DFT results

Measurements on unstrained InP (F-43m) find a volume of 25.03 Å³/atom (diffraction). GGA-PBEsol predicts that InP (ε_biax = -1.5% in the (001) plane) has a mean atomic volume of 25 Å^3/atom.